Calculated properties

1. hexagonal Ba₂CeTi₃H₃O₆ (space group P6₃/mmc, no. 194): DFT (r2SCAN) shear modulus 63 GPa, Young modulus 160 GPa
2. monoclinic MgTi₂O₅ (space group C2/m, no. 12): DFT (r2SCAN) volume per atom 10.8 Å3/atom [experimental value: MgTi2O5 (Cmcm): volume 11.37 Å³/atom (diffraction)]
3. triclinic BiNb₂O₇ (space group P1, no. 1): r2SCAN+rVV10 volume per atom 14.9 Å3/atom
4. (111)-oriented cubic Fe₃Si surface (space group Pm-3n, no. 223): DFT (r2SCAN) surface energy σ 2.21 J m-2
5. monoclinic MnTc₃O₈ (space group Cm, no. 8), non-spin-polarized: DFT (r2SCAN) calculated density 6.52 g cm⁻³, cohesion energy 5.31 eV/atom, N(E_F) 0.463 per eV per atom
6. orthorhombic Th₃Ir₂Ga₂ (space group Immm, no. 71): DFT (r2SCAN) shear modulus 40.9 GPa, Young modulus 110 GPa
7. rhombohedral ThVN₃ (space group R3m, no. 160): DFT (r2SCAN) total magnetic moment per atom 0.00 μB per atom
8. triclinic AgTiF₆ (space group P-1, no. 2): DFT (r2SCAN) resultant moment per magnetic site with spin orientations relaxed 0.00 Bohr magnetons
9. orthorhombic HfCrSn₂ (space group Pbam, no. 55): DFT (r2SCAN) volume per atom 20.3 Å3/atom
10. (101)-oriented orthorhombic Na₂CdTe₂ surface (space group Ibam, no. 72): r2SCAN+rVV10 surface energy σ 0.36 J m-2
11. trigonal Cu₅MoO₄ (space group P-3, no. 147): DFT (r2SCAN) volume per atom 13.5 Å3/atom
12. (01-13)-oriented trigonal Te₂SeO₉ surface (space group P-3c1, no. 165): r2SCAN+rVV10 (remark: may be polar) surface energy σ 1.27 J m-2
13. trigonal Ti₃Nb₂Mn₆Zn (space group P-3m1, no. 164): DFT (r2SCAN) (remark: the magnetic order is undecided) highest magnetic moment on any atom 2.85 Bohr magnetons, magnetization 0.00 T, spin polarization ratio at the Fermi energy (absolute value) 0.00 %
14. rhombohedral Sb₂Se₃ (space group R-3m, no. 166): r2SCAN+rVV10 volume per atom 27.2 Å3/atom [experimental value: Sb2Se3 (Pnma): volume 26.92 Å³/atom (diffraction)]
15. Ta12CrAl5C6 (space group P-62m): DFT (r2SCAN) total magnetic moment per atom 0.00 μB per atom
16. monoclinic Cd₂(SeO₃)(SeO₄) (space group Cm, no. 8): r2SCANh heat of formation -0.99 eV/atom
17. monoclinic CaVO₃ (space group P2₁/c, no. 14): r2SCAN+U highest magnetic moment on any atom 0.84 Bohr magnetons, magnetization 0.22 T, E(lowest non-FM order) − E(FM) 7.2 meV per magnetic atom
18. triclinic Gd₂Ge₂O₇ (space group P1, no. 1): hybrid DFT (HSE06) theoretical band gap 5.21 eV
19. monoclinic Ti₈RuCu₂Te (space group C2/m, no. 12): HSE06+D3 volume per atom 15.0 Å3/atom
20. tetragonal Co₆RhPt (space group P4/mmm, no. 123): DFT (r2SCAN) highest magnetic moment on any atom 2.14 Bohr magnetons, magnetization 1.60 T, spin polarization ratio at the Fermi energy (absolute value) 59 %, E(lowest non-FM order) − E(FM) 185 meV per magnetic atom
21. monoclinic Zr₂VSi (space group P2₁/m, no. 11): DFT (r2SCAN) (remark: the magnetic order is undecided) highest magnetic moment on any atom 0.68 Bohr magnetons, magnetization 0.00 T, spin polarization ratio at the Fermi energy (absolute value) 0.00 %, E(lowest non-FM order) − E(FM) -4 meV per magnetic atom
22. rhombohedral Cu₂Cd₂O₅ (space group R-3m, no. 166): DFT (r2SCAN) (remark: the magnetic order is undecided) total magnetic moment per atom 0.06 μB per atom
23. (010)-oriented monoclinic Cs₂SrCdI₆ surface (space group P2₁/c, no. 14): r2SCAN+rVV10 surface energy σ 0.23 J m-2
24. triclinic Cr₂Mo₂Te₅ (space group P-1, no. 2): r2SCAN+rVV10 (remark: the magnetic order is undecided) highest magnetic moment on any atom 3.53 Bohr magnetons, magnetization 0.35 T, spin polarization ratio at the Fermi energy (absolute value) 32 %, E(lowest non-FM order) − E(FM) 0.0 meV per magnetic atom